DFT results

SevenNet-0 (machine-learned potential) run on intermetallic PdIn2 (No. 140) finished: energy of formation = -0.4 eV/atom
DFT-r2SCAN run on FeSi-type AuBe finished: density = 13.30 g/cm³, mean distance to the nearest neighbour = 2.497 Å, lattice constant a = 4.686 Å, mean distance from the Be site to its 7 nearest neighbours = 2.508 Å; vs lab value: a = 4.659 Å (B20 (FeSi type), 300 K, powder X-ray diffraction)
HISS run on ordered Al1.5Ga0.5CO (No. 42), +1.6% uniaxial strain along [010], other dimensions held finished: calculated smallest direct gap = 2.863 eV, energy relative to the unstrained cell = 2.758 meV/atom, uniaxial stress, positive in tension = 4.837 GPa
GFN1-xTB (tight binding) run on Pb6CdTe7 (I4/mmm) finished: volume = 30 Å³/atom
MACE-MPA-0 (machine-learned potential) run on BePb2SSe2 (P-3m1) finished: lowest optical phonon at the zone centre (negative if imaginary) = -183.1 cm⁻¹
DFT-r2SCAN run on Heusler NbRu2Ga (Fm-3m) finished: volume = 15 Å³/atom
SCAN+rVV10 run on rubidium potassium magnesium hydride (RbKMgH4) (No. 107), at 15 GPa finished: calculated smallest direct gap = 4.263 eV
GW (G0W0@r2SCAN) run on ordered In0.25Al0.5Ga0.25As0.5Sb0.5 (No. 6), -0.75% biaxial strain in the (010) plane finished: calculated band gap = 0.9 eV
DD-r2SCANH+SOC run on ordered MgAl1.5Ga0.5O4 (No. 8) finished: calculated band gap = 8.1 eV
SevenNet-0 (machine-learned potential) run on Zr2TiC (P-6m2) finished: shear modulus (Hill average) = 28.08 GPa, Young's modulus (Hill average) = 77.05 GPa, elastic constant C11 = 191.2 GPa, elastic constant C12 = 101.6 GPa, elastic constant C13 = 63.51 GPa, elastic constant C33 = 114.1 GPa
PET-OMAD-S (machine-learned potential) run on Pb3CdSnTe5 (R3m) finished: shear modulus (Hill average) = 16.74 GPa, Young's modulus (Hill average) = 44.27 GPa, elastic constant C11 = 61.33 GPa, elastic constant C12 = 29.33 GPa, elastic constant C13 = 34.42 GPa, elastic constant C33 = 54.57 GPa
DFT-PBEsol run on Ti4InAlC2 (P-6m2) finished: lowest optical phonon at the zone centre (negative if imaginary) = 82.53 cm⁻¹, resistivity from phonons at 300 K (in the basal plane) = 8.480 μΩ cm, resistivity from phonons at 300 K (along c) = 47.30 μΩ cm, electron-phonon coupling constant λ = 0.137, electrons' mean free path at 300 K = 17.26 nm
DFT-r2SCAN run on Al6BAs7 (R3m) finished: density = 3.819 g/cm³, mean distance to the nearest neighbour = 2.374 Å, lattice constant a = 3.936 Å, lattice constant c = 67.80 Å, mean distance from the As site to its first shell of neighbours = 2.413 Å
RPA@r2SCAN run on GeO4Ti (No. 119) finished: energy of formation = -2.5 eV/atom
r2SCAN+D3(BJ) run on ClPSe (No. 156) finished: calculated band gap = 1.0 eV
rVV10 run on BaMg2PtAu (I4mm) finished: energy of formation = -0.8 eV/atom
DFT-r2SCAN run on coesite (silica) finished: mean electronic relative permittivity = 2.538, long-wavelength refractive index (mean over directions) = 1.593; vs lab value: refractive index 1.596 (coesite, single value); SiO2 (phase not stated): electronic permittivity 2.3 (from n squared)
DFT-r2SCAN run on ZrTiCo2Cu2In2 (P-4m2), +1.6% biaxial strain in the (110) plane finished: density of states within about 0.2 eV of the Fermi level = 0.889 states/eV per atom, energy relative to the unstrained cell = 4.197 meV/atom, mean in-plane stress, positive in tension = 2.770 GPa
HSEsol run on niobium vanadium nitride (NbVN2) (No. 25), 3 + 3 superlattice finished: volume = 9 Å³/atom
DFT (LDA) run on intermetallic Sr2AgCu (No. 160) (remark: doubtful) finished: mean Fermi velocity = 4.622 10⁵ m/s
MGGAC run on ClIMgO2PbSr (No. 8) finished: hole mass (harmonic mean over directions) = 1.109 m_e
HISS run on BaSrAg (I4mm) (remark: doubtful) finished: mean Fermi velocity = 3.972 10⁵ m/s
LDA (VWN) run on intermetallic LaPtZn2 (No. 160) finished: density of states within about 0.2 eV of the Fermi level = 0.615 states/eV per atom, mean Fermi velocity = 4.477 10⁵ m/s
PET-OMat-S (machine-learned potential) run on Cu3N (Pm-3m), +1.5% biaxial strain in the (001) plane finished: volume = 14 Å³/atom; vs lab value: unstrained Cu3N (Pm-3m): volume 13.87 Å³/atom (diffraction)
N12 run on As3B2Ga4Sb3 (No. 156), +1.5% biaxial strain in the (0001) plane (remark: without LO-TO splitting) finished: top optical phonon = 630 cm-1
DFT-r2SCAN run on intermetallic Ta2VFe3 (No. 166) (remark: doubtful) finished: lattice constant a = 4.903 Å, lattice constant c = 11.89 Å, density = 11.68 g/cm³, mean distance to the nearest neighbour = 2.571 Å, mean distance from Fe to its 12 nearest neighbours = 2.655 Å
HISS run on AsFe2LaSb (No. 63) (remark: doubtful: the cell isn't fully relaxed) finished: net moment = 1.3 μB/atom
PBEsol on HSE06 bands + SOC run on magnesium indium gallium oxide (MgInGaO4) (No. 160), -2% biaxial strain in the (0001) plane finished: electron mobility at 300 K (mean over directions) = 241.0 cm²/(V s), electron mobility at 300 K (in the strained plane, on average) = 263.7 cm²/(V s), electron mobility at 300 K (normal to the strained plane) = 195.5 cm²/(V s)
DFT-r2SCAN run on hafnium silver gallium nitride (Hf4AgGaN2) (No. 187) finished: density = 12.14 g/cm³, mean distance to the nearest neighbour = 2.409 Å, lattice constant a = 3.211 Å, lattice constant c = 14.09 Å, mean distance from the Ag site to its 12 nearest neighbours = 3.098 Å
DFT-PBEsol run on intermetallic Zn4Al (No. 65) finished: lowest optical phonon at the zone centre (negative if imaginary) = -65.21 cm⁻¹
DFT-r2SCAN run on intermetallic Y4Au3Li (No. 123) finished: calculated band gap = 0.0 eV
AM05 run on ordered Mg0.5Cd0.5Te (No. 115), +2.4% biaxial strain in the (001) plane finished: energy relative to the unstrained cell = 4.462 meV/atom, mean in-plane stress, positive in tension = 0.867 GPa